Zr2Tl [I4/mmm] by GGA-PBEsol → mean atomic volume 22.1 Å3/atom
AlZr [P-3m1] by HSE06 → mean atomic volume 20.5 Å3/atom
IrWO4 [I41md] by MACE-MPA-0 (machine-learned potential) → mean atomic volume 11.7 Å3/atom
BCl3 [P63/m], under an applied pressure of 2 GPa by PBEsol+D3(BJ) → mean atomic volume 20.5 Å3/atom [experiment: BCl3 (P63/m) at ambient pressure: volume = 26.21 Å³/atom (diffraction)]